{"formula": "Zn2As3I", "sg": "C2/c", "case": "uniaxial strain ∥ [010]: -0.75%", "xc": "HSE06@PBE", "theoretical minimum direct band gap [eV]": 1.916}
{"formula": "AgNi2Mn3P3", "sg": "Amm2", "case": "biaxial ε∥ = +0.8%, (001) plane", "xc": "DFT (PBEsol)", "theoretical energy gap [eV]": 0.00}
{"formula": "AlGa2P3", "sg": "P3m1", "xc": "GW (G0W0 from PBE)", "theoretical energy gap [eV]": 2.21}
{"formula": "ordered Sc0.4In0.2Al0.4N", "sg": "R-3m", "case": "uniaxial strain ∥ [0001]: +1%", "xc": "MACE-MPA-0 (machine-learned potential)", "energy difference ΔE with respect to the unstrained lattice [meV per atom]": 1.179, "uniaxial stress (tension positive) [GPa]": 3.567}
{"formula": "CsCl-type MoTa", "case": "[001]–[110] shear strain: +3.6%", "xc": "DFT (PBEsol)", "electronic density of states near the Fermi level (within about 0.2 eV) [states/eV per atom]": 0.586, "mean Fermi speed [10⁵ m/s]": 7.979, "shear stress [GPa]": 2.135}
{"formula": "ScNbO4", "sg": "Cmmm", "xc": "DFT (r2SCAN)", "electron effective mass [mₑ]": 0.87}
{"formula": "ordered In0.5Ga0.25Al0.25N", "sg": "P3m1", "xc": "DFT (PBEsol)", "cell length a [Å]": 3.335, "unit-cell parameter c [Å]": 10.93, "mass per unit volume [g/cc]": 6.034, "mean nearest-neighbor separation [Å]": 1.993}
{"formula": "PdPt3Fe12", "sg": "I4/mmm", "xc": "MACE-MPA-0 (machine-learned potential)", "average volume per atom [Å3/atom]": 13.1}
{"formula": "ordered HfGe0.5Si0.5O4", "sg": "Cmmm", "xc": "DFT (PBE)", "transverse acoustic velocity vT in polycrystalline form [km/s]": 3.997, "θD from the mean sound velocity [K]": 599.3}
{"formula": "Sn5Au6Ag", "sg": "P3m1", "xc": "DFT-LDA", "theoretical energy gap [eV]": 0.00}
{"formula": "Hf3ZrC4", "sg": "Cmmm", "case": "-1.5% uniaxial strain along [100]", "xc": "PET-MAD-S 1.6 (machine-learned potential)", "average volume per atom [Å3/atom]": 12.5}
{"formula": "zinc blende InAs", "case": "+2% strain along [111], no Poisson relaxation", "xc": "DFT (PBE)", "lowest Γ-point phonon frequency excluding acoustic modes (imaginary reported as negative) [cm-1]": 193.6}
{"formula": "Al3Nb2Zr3", "sg": "P6_3/mcm", "xc": "DFT (PBEsol)", "average volume per atom [Å3/atom]": 18.8}
{"formula": "Ag2TmB2C", "sg": "I4/mmm", "xc": "LAK", "electronic density of states near the Fermi level (within about 0.2 eV) [states/eV per atom]": 0.865, "spin polarisation of the electronic states near the Fermi level [%]": -78.47, "maximum local spin moment [μ_B]": 1.425}
{"formula": "BiSeCl", "sg": "Pnma", "xc": "PBE0@PBE", "theoretical minimum direct band gap [eV]": 2.966}
{"formula": "Zn5CdSe3Te3", "sg": "P3m1", "xc": "PBE+U", "average volume per atom [Å3/atom]": 27.0}
{"formula": "Ti2SrSnO6", "sg": "Amm2", "xc": "DFT (PBE)", "theoretical minimum direct band gap [eV]": 1.917}
{"formula": "Pt2CoFe3", "sg": "P3m1", "xc": "BLYP", "electronic density of states near the Fermi level (within about 0.2 eV) [states/eV per atom]": 1.097, "spin polarisation of the electronic states near the Fermi level [%]": -65.73, "maximum local spin moment [μ_B]": 2.803}
{"formula": "WS2", "case": "atomically thin sheet", "xc": "DFT (PBEsol)", "ionisation energy [eV]": 5.74}
{"formula": "SnGe2N4", "sg": "Imma", "xc": "DFT-LDA", "directionally averaged hole effective mass (harmonic mean) [mₑ]": 0.743}
{"formula": "MoCrCN", "sg": "Cm", "xc": "DFT (PBEsol)", "electronic density of states near the Fermi level (within about 0.4 eV) [states/eV per atom]": 0.668}
{"formula": "Mo2Fe", "sg": "P-3m1", "case": "P-3m1-ordered, unlike-pair fraction 67%", "xc": "PET-OMat-S (machine-learned potential)", "C44 [GPa]": 51.65, "polycrystalline Poisson's ratio ν (Hill average)": 0.361, "isotropic aggregate VP [km/s]": 5.543, "transverse acoustic velocity vT in polycrystalline form [km/s]": 2.582, "θD from the mean sound velocity [K]": 355.7}
{"formula": "Hf4SnGeSi2O16", "sg": "P-4m2", "xc": "MACE-MPA-0 (machine-learned potential)", "average volume per atom [Å3/atom]": 11.9}
{"formula": "CoB", "sg": "Pnma", "case": "at 20 GPa", "xc": "PET-OMat-S (machine-learned potential)", "average volume per atom [Å3/atom]": 7.3, "measured": "CoB (Pnma) at ambient pressure: volume = 7.86 Å³/atom (diffraction)"}
{"formula": "Mg3SbH3", "sg": "Pm-3m", "xc": "DFT-LDA", "lowest Γ-point phonon frequency excluding acoustic modes (imaginary reported as negative) [cm-1]": -401.9}
{"formula": "TiScAl2O6", "sg": "R3", "xc": "HSEsol", "net spin moment [μB per atom]": 0.10}
{"formula": "Ga2InAs3", "sg": "Imm2", "case": "+4.5% strain along [001], no Poisson relaxation", "xc": "DFT (PBE)", "remark": "without LO-TO splitting", "highest Γ-point phonon frequency [cm-1]": 230}
{"formula": "Cd3BeS2Se2", "sg": "P3m1", "case": "biaxial ε∥ = +0.5%, (11-20) plane", "xc": "DFT (PBE)", "theoretical energy gap [eV]": 0.90}
{"formula": "HfVRe", "sg": "Imma", "case": "+1% uniaxial strain along [100]", "xc": "DFT (PBEsol)", "electronic density of states near the Fermi level (within about 0.2 eV) [states/eV per atom]": 0.510, "energy difference ΔE with respect to the unstrained lattice [meV per atom]": 0.999, "uniaxial stress (tension positive) [GPa]": 2.094}
{"formula": "α-AuO2F6", "case": "-3% strain along [100], no Poisson relaxation", "xc": "r²SCAN+D3(BJ)", "energy difference ΔE with respect to the unstrained lattice [meV per atom]": 2.821, "uniaxial stress (tension positive) [GPa]": -1.385}
{"formula": "TiTa4VC4", "sg": "C2/m", "xc": "DFT (PBEsol)", "electronic density of states near the Fermi level (within about 0.2 eV) [states/eV per atom]": 0.254}
{"formula": "ScCuCs2I6", "sg": "Fm-3m", "xc": "DFT (PBE)", "remark": "without LO-TO splitting", "highest Γ-point phonon frequency [cm-1]": 175}